First-principles data

Task: estimate the HSEsol result for MgP2 (space group Pna21).
Answer: E_f -0.4 eV atom⁻¹

Task: estimate the r2SCAN-L result for B2 OsAl.
Answer: E_f -0.4 eV atom⁻¹
Experimentally, OsAl (Pm-3m) has a formation enthalpy of -77 kJ/mol (powder, direct synthesis calorimetry).

Q: What does the study of doping limits (r2SCAN+rVV10, against HSE06's band edges) give for MgHg3S4 (space group I-42m)?
A: The EF − EV at the p-type doping limit is 0.36 eV, the n-type doping limit below the conduction band minimum is -0.41 eV and the lower of the two doping limits, each measured into the gap from its band edge is -0.41 eV.

Task: estimate the DFT-r2SCAN result for the (101) surface of Ta2MoBe2 (space group P4/mbm).
Answer: γ_surf 3.4 J m⁻²

Task: estimate the r2SCAN+rVV10 result for chalcopyrite-type zinc germanium phosphide.
Answer: elongation of the crystal's equilibrium form 1.019, particle flatness (Wulff model) 1, largest {hkl} Wulff area fraction 34 %, average surface energy γ_avg of the Wulff particle 1.09 J m⁻², energy of formation of a 5 nm nanocrystal -0.112 eV atom⁻¹ and sphericity Ψ of the equilibrium particle shape 0.96

Q: What does DFT-r2SCAN give for Ti8FeRh3 (space group P4/mmm)?
A: The volumetric mass density is 6.91 g/cc, the energy above the convex hull of competing phases is 21 meV atom⁻¹, the E_coh per atom is 5.39 eV atom⁻¹ and the DOS at the Fermi level is 0.55 per eV per atom.

Task: estimate the r2SCAN+U+rVV10 result for spinel MnRh2O4.
Answer: cell volume per atom 11 Å3/atom

Q: What does the study of a defect (r2SCAN+rVV10, against HSE06's band edges) give for an Ag dopant on a Hg site (Ag_Hg) in cinnabar-type mercury selenide?
A: The defect formation energy E_f (EF at midgap, most favorable chemical potentials) is 0.28 eV.

Q: What does DFT-PBEsol give for Ti7SiN8 (space group Fm-3m)?
A: The net magnetization is 0.0 Bohr magnetons per atom.

Q: What does DFT-r2SCAN give for the (10-10) surface of TbMgGa (space group P-62m)?
A: The H2 adsorption energy ΔE_ads in the molecular state from r2SCAN is -0.30 eV.

Task: estimate the r2SCAN+rVV10 result for V3WTe7Se (space group R3m).
Answer: volumetric mass density 7.15 g/cc, energy above the convex hull of competing phases 128 meV atom⁻¹, E_coh per atom 3.97 eV atom⁻¹ and DOS at the Fermi level 0.11 per eV per atom

Task: estimate the the study of adsorption in HSE06 (starting from r2SCAN's structures) result for the (110) surface of Cu2BeSnTe4 (space group I-4).
Answer: ΔE_ads(CO) at the HSE06 level -0.53 eV

Task: estimate the DFT-r2SCAN result for HfTi3O8 (space group P-1).
Answer: bulk modulus 147 GPa

Q: What does optB86b-vdW give for 1T-molybdenum disulfide?
A: The cell volume per atom is 18 Å3/atom.
Measurements on MoS2 (R3m) find a volume of 17.61 Å³/atom (diffraction).

Task: estimate the DFT-r2SCAN result for ZrRh3B (space group Pm-3m) (remark: −1.12 eV on another face).
Answer: r²SCAN ΔE_ads(H) -0.29 eV

Q: What does r2SCAN+rVV10 give for Nb2Te3 (space group P21/m)?
A: The bulk modulus is 64 GPa.

Task: estimate the DFT-r2SCAN result for the (013) surface of FeIr2 (space group Immm) (remark: on (013), O next to Fe, H to Ir).
Answer: r2SCAN activation energy for H2O dissociation from the gas phase 0.11 eV, dissociation barrier of adsorbed H2O (r2SCAN) 0.71 eV, r2SCAN transition-state energy for H2O dissociation 0.11 eV and EFS(H2O dissociation, adjacent fragments, r²SCAN) -0.81 eV

Task: estimate the DFT-r2SCAN result for rubidium metaborate (RbBO2) (space group R-3c).
Answer: E_f -2.4 eV atom⁻¹
In experiments on RbBO2 (R-3c), the formation enthalpy is -971 kJ/mol (298 K).

Q: What does DFT-HSE06 give for CdSc2O4 (space group Fd-3m)?
A: The calculated bandgap energy is 4.5 eV.

Q: What does DFT-HSE06 give for CaThNb2O8 (space group C2)?
A: The calculated bandgap energy is 5.3 eV.

Q: What does DFT-r2SCAN give for LaFeGe3 (space group I4mm)?
A: The site magnetic moment (max.) is 1.74 μ_B, the magnetization is 0.15 T, the unsigned degree of spin polarisation at EF is 5 % and the energy by which FM order is favored over the best competing order is 49 meV per magnetic atom.

Q: What does r2SCAN+rVV10 give for SbAs3Se6 (space group P21)?
A: The volumetric mass density is 5.07 g/cc, the energy above the convex hull of competing phases is 8 meV atom⁻¹ and the E_coh per atom is 2.99 eV atom⁻¹.

Q: What does DFT-r2SCAN give for Pd5Te2 (space group C2/m)?
A: The volumetric mass density is 10.67 g/cc, the energy above the convex hull of competing phases is 32 meV atom⁻¹, the E_coh per atom is 3.85 eV atom⁻¹ and the DOS at the Fermi level is 0.53 per eV per atom.

Task: estimate the DFT-r2SCAN result for Ru5Rh3 (space group Pmm2).
Answer: cell volume per atom 14 Å3/atom

Task: estimate the DD-RSH-CAM with spin-orbit coupling result for silver metasilicate (Ag2SiO3) (space group P212121).
Answer: calculated DD-RSH-CAM minimum direct gap minus fundamental gap 0.00 eV

Task: estimate the G0W0 from r2SCAN result for zinc blende aluminum arsenide.
Answer: calculated Eg,dir − Eg (G0W0, no excitonic effects) 0.81 eV

Task: estimate the DFT-r2SCAN result for Y15VSe16S16 (space group P1).
Answer: bulk modulus 47 GPa

Task: estimate the DFT-r2SCAN result for the (051) surface of Sc7As2Te2 (space group Imm2).
Answer: γ_surf 0.9 J m⁻²

Q: What does DFT-r2SCAN give for Pd14AgSn (space group P4/mmm)?
A: The bulk modulus is 175 GPa.

Q: What does r2SCAN+rVV10 give for the (010) surface of orpiment (As2S3) (space group P21/c)?
A: The γ_surf is 0.2 J m⁻².

Task: estimate the DFT-r2SCAN result for luzonite-type InGa3P4.
Answer: E_f -0.5 eV atom⁻¹

Q: What does r2SCAN+rVV10 give for LiIn(IO3)4 (space group P-1)?
A: The volumetric mass density is 5.13 g/cc, the energy above the convex hull of competing phases is -2 meV atom⁻¹ and the E_coh per atom is 3.23 eV atom⁻¹.